DFT results

In the lab, WO3 (P21/c) shows a band gap of 2.8 eV (n-type). A substitutional Ga impurity at the W site in WO$_{3}$ in P4/nmm, #129 (1 in 8) was studied in GGA-PBEsol, where its computed largest spacing between adjacent energy levels near the Fermi level equals 0.965 eV and its computed energy separation between the highest filled and lowest empty states equals 0.000 eV. Experimentally, Cd0.25Zn0.75S (alloy, P63mc) has a band gap of 3.2 eV (film, optical absorption). Within HSE, a neutral S vacancy (site 3 of 4) in CdZn$_{3}$S$_{4}$ in Cm, #8 (32-atom cell) is found to have a computed largest spacing between adjacent energy levels near the Fermi level of 2.206 eV and a computed energy separation between the highest filled and lowest empty states of 2.206 eV. Within r²SCAN, Al$_{6}$P$_{5}$Sb in C2, #5 is found to have a computed largest spacing between adjacent energy levels near the Fermi level of 1.434 eV and a computed energy separation between the highest filled and lowest empty states of 1.434 eV. Measurements on undoped SnO2 (rutile, P42/mnm) find a band gap of 3.5 eV. A substitutional Ge impurity at the O site in cassiterite (SnO$_{2}$) (1 in 16) was studied in BLYP, where its computed largest spacing between adjacent energy levels near the Fermi level equals 0.952 eV and its computed energy separation between the highest filled and lowest empty states equals 0.000 eV. When MgZnO2 (alloy, P63mc) is measured, the band gap is 4.5 eV (film). Within B3PW91, a substitutional Hg impurity at the Zn site (site 1 of 2) in MgZnO$_{2}$ in Pmma, #51 (1 in 8) is found to have a computed largest spacing between adjacent energy levels near the Fermi level of 3.481 eV and a computed energy separation between the highest filled and lowest empty states of 3.481 eV. Within r²SCAN, a substitutional Ge impurity at the In site (next to 3 As and 1 P) in In$_{2}$Al$_{4}$P$_{3}$As$_{3}$ in P3m1, #156 (1 in 8) (remark: doubtful: the moment doesn't fit the electron count, so bands are partly filled on this k-mesh) is found to have a computed largest spacing between adjacent energy levels near the Fermi level of 0.649 eV and a computed energy separation between the highest filled and lowest empty states of 0.000 eV. Within HSE, Ba$_{2}$CrNbO$_{6}$ in Fm$\bar{3}$m, #225 (remark: not the ground state) is found to have a computed largest spacing between adjacent energy levels near the Fermi level of 3.417 eV, a computed energy separation between the highest filled and lowest empty states of 3.417 eV and a maximum spin magnetic moment on a single atom of 2.601 Bohr magnetons. When undoped GaS (P63/mmc) is measured, the band gap is 2.5 eV. A substitutional Se impurity at the S site in GaS in Pnnm, #58 (1 in 16) was studied in HSE, where its computed largest spacing between adjacent energy levels near the Fermi level equals 2.613 eV and its computed energy separation between the highest filled and lowest empty states equals 2.613 eV. Experiment gives Ag2CdGeS4 (orthorhombic) a band gap of 2.32 eV. Within PBE0, wurtz-stannite Ag$_{2}$CdGeS$_{4}$ is found to have a computed largest spacing between adjacent energy levels near the Fermi level of 2.445 eV and a computed energy separation between the highest filled and lowest empty states of 2.445 eV. Within HSE, a substitutional Sb impurity at the Ge site in TiMnCoGe in F$\bar{4}$3m, #216 (1 in 8) is found to have a computed largest spacing between adjacent energy levels near the Fermi level of 1.065 eV and a computed energy separation between the highest filled and lowest empty states of 0.000 eV. Within HSE, a substitutional Mg impurity at the Be site in BeCdSe$_{2}$ in Pmn2$_{1}$, #31 (1 in 8) is found to have a computed largest spacing between adjacent energy levels near the Fermi level of 2.373 eV and a computed energy separation between the highest filled and lowest empty states of 2.373 eV. Within HSE, a neutral Te vacancy (site 3 of 5) in Mg2Cd4SeTe5 in Pmm2 (24-atom cell) is found to have a computed largest spacing between adjacent energy levels near the Fermi level of 1.628 eV and a computed energy separation between the highest filled and lowest empty states of 1.628 eV. LaSAt in R-3m was studied in rVV10, where its computed largest spacing between adjacent energy levels near the Fermi level equals 2.108 eV and its computed energy separation between the highest filled and lowest empty states equals 2.108 eV. Within HSE12, In substituting for Zn in BaZnSe2 in P42/m (1 in 8) is found to have a computed largest spacing between adjacent energy levels near the Fermi level of 2.080 eV, a net spin magnetisation per cell of 1 Bohr magnetons and a maximum spin magnetic moment on a single atom of 0.180 Bohr magnetons. Within r2SCANh, a substitutional Pb impurity at the As site in Ca$_{2}$AlGeAs in P$\bar{1}$, #2 (1 in 6) is found to have a computed largest spacing between adjacent energy levels near the Fermi level of 0.448 eV, a computed energy separation between the highest filled and lowest empty states of 0.448 eV, a net spin magnetisation per cell of 1 Bohr magnetons and a maximum spin magnetic moment on a single atom of 0.232 Bohr magnetons. Within r2SCAN+rVV10, Br substituting for S (site 3 of 3) in W2S3Se in Imm2 (1 in 12) is found to have a computed largest spacing between adjacent energy levels near the Fermi level of 0.610 eV and a computed energy separation between the highest filled and lowest empty states of 0.000 eV. Within HSEsol, a neutral O vacancy (site 2 of 7) in CaCrP$_{2}$O$_{7}$ in P$\bar{1}$, #2 (44-atom cell) (remark: not the ground state) is found to have a computed largest spacing between adjacent energy levels near the Fermi level of 3.962 eV, a computed energy separation between the highest filled and lowest empty states of 3.962 eV, a net spin magnetisation per cell of 16 Bohr magnetons and a maximum spin magnetic moment on a single atom of 3.327 Bohr magnetons. LaBrI$_{2}$ in P2$_{1}$/m, #11 was studied in HSE, where its computed largest spacing between adjacent energy levels near the Fermi level equals 3.440 eV and its computed energy separation between the highest filled and lowest empty states equals 3.440 eV. Within DD-PBE0, a neutral Ba vacancy (3-fold site) in Ba4N2HBr in R-3m (32-atom cell) is found to have a computed largest spacing between adjacent energy levels near the Fermi level of 0.953 eV, a computed energy separation between the highest filled and lowest empty states of 0.604 eV, a net spin magnetisation per cell of 2 Bohr magnetons and a maximum spin magnetic moment on a single atom of 0.632 Bohr magnetons. Experiment gives undoped TaNO (P21/c) a band gap of 2.5 eV. In substituting for Ta in β-TaNO in P21/c (1 in 8) was studied in HSE, where its computed largest spacing between adjacent energy levels near the Fermi level equals 1.364 eV, its computed energy separation between the highest filled and lowest empty states equals 0.436 eV, its net spin magnetisation per cell equals 2 Bohr magnetons and its maximum spin magnetic moment on a single atom equals 0.426 Bohr magnetons. V substituting for Mo in 3R-MoS2 in R3m (1 in 12) was studied in r2SCAN+D3(BJ), where its computed largest spacing between adjacent energy levels near the Fermi level equals 0.792 eV and its computed energy separation between the highest filled and lowest empty states equals 0.000 eV. A neutral Al vacancy (site 2 of 2) in Ga$_{4}$Al$_{2}$PAs$_{5}$ in R3, #146 (48-atom cell) was studied in r²SCAN (remark: doubtful: the moment doesn't fit the electron count, so bands are partly filled on this k-mesh), where its computed largest spacing between adjacent energy levels near the Fermi level equals 0.866 eV and its computed energy separation between the highest filled and lowest empty states equals 0.000 eV. Measurements on SrTiO3 (I4/mcm) find a band gap of 3.26 eV (perovskite, single crystal, 3 K, optical absorption). Within HSE, tetragonal SrTiO3 in I4/mcm is found to have a computed largest spacing between adjacent energy levels near the Fermi level of 3.465 eV and a computed energy separation between the highest filled and lowest empty states of 3.465 eV. nevskite (BiSe) was studied in r2SCANh, where its computed largest spacing between adjacent energy levels near the Fermi level equals 0.302 eV and its computed energy separation between the highest filled and lowest empty states equals 0.302 eV.